Simulation summary

## cubic Li3Sb
r2SCAN meta-GGA results
calculated minimum direct band gap with spin-orbit coupling: 2.81 eV
measured: Li3Sb (Fm-3m): smallest direct gap = 3.1 eV (film, optical)